First-principles data

Crystal & Space group & System & Functional & Remark & Result & expt. \\
\hline
CrTi₂N₃ & I4/mmm & - & GGA-PBE & - & D(E) averaged from about 0.2 eV below to about 0.2 eV above E_F 0.372 states/eV per atom; spin polarization near E_F -11.63 %; maximum local spin moment 1.963 Bohr magnetons & - \\
Mg5ZnO6 & Cm & neutral O vacancy (site 2 of 6), 36-atom cell, from the pure elements & r²SCAN & doubtful: it includes the strain energy of another functional's geometry & formation enthalpy 6.97 eV & - \\
Sn₃GeHfSiN₈ & Pm & - & GGA-PBE & doubtful: the cell and its end members may not have kept one structure & alloy formation enthalpy from the Pm parent compounds Sn₃GeSi₂N₈ and Sn₃GeHf₂N₈ -8.708 meV atom⁻¹ & - \\
Al₄GaAs₃Sb₂ & Cm & - & r²SCAN & - & lattice constant a 7.194 Å; b lattice parameter 20.75 Å; unit-cell edge length c 4.155 Å & - \\
NbZrB₄ & Immm & - & rev-vdW-DF2 & - & D(E) averaged from about 0.4 eV below to about 0.4 eV above E_F 0.246 states/eV per atom & - \\
Sn₃ZrS₄Se₄ & P3m1 & Bi dopant on a S site (Bi_S) (site 1 of 4), 1 of 12 replaced & HSE & - & calculated HOMO-LUMO energy gap ΔE_HL 0.000 eV & - \\
PdSr₂O₃ & Immm & (001) surface, 6.4 Å thick layer & MACE-MPA-0 (machine-learned potential) & - & specific surface energy 0.65 J m-2 & - \\
AlBAs2 & R3m & S substituting for As (next to 1 B), 1 in 14 & optB86b-vdW & doubtful: it includes the strain energy of another functional's geometry & ΔE_sub -0.77 eV & - \\
CoIrNi6Ge4Si4 & Pm & - & GGA-PBE & - & D(E) averaged from about 0.4 eV below to about 0.4 eV above E_F 0.332 states/eV per atom; alloy formation enthalpy from the Pm parent compounds CoNi₃Ge₂Si₂ and IrNi₃Ge₂Si₂ 0.322 meV atom⁻¹ & - \\
GaAlNP & R3m & (11-20) surface, 5.3 Å film & WC & - & VBM depth below vacuum 5.30 eV & - \\
ordered GaTe₀.₅Se₀.₅ & P6̄m2 & neutral Ga monovacancy (V_Ga) (next to 1 Ga and 3 Se), 32-atom simulation cell & PBE+D3(BJ) & - & calculated maximum bandgap in the neighbourhood of the Fermi energy 0.227 eV; calculated HOMO-LUMO energy gap ΔE_HL 0.000 eV & GaTe0.5Se0.5 (alloy, monoclinic, C2/m): band gap = 1.8 eV (nanostructure, photoluminescence) \\
AlInPSb & P4̄m2 & Si dopant on a P site (Si_P) (next to 4 Al), 1 of 8 replaced & GGA-PBEsol & - & calculated HOMO-LUMO energy gap ΔE_HL 0.000 eV & - \\